First-principles data

When Pb2CdSnTe4 (R3m) (+2% uniaxial strain along [0001]) is calculated with r2SCAN, the strain averaged over the two transverse directions is -0.471 %. We ran HSE06+D3(BJ) on V$_4$Se$_4$BrCl$_3$ (Cm, #8) and found that its volume is 21 Å³ per atom. When V$_3$CrB$_8$ (P6/mmm, #191) is calculated with PBEsol, the heat of formation is -0.7 eV/atom. When güggenite (MgCu$_2$O$_3$) is calculated with TM, the volume is 10 Å³ per atom. In experiments on MgCu2O3 (Pmmn), the volume is 9.94 Å³/atom (diffraction).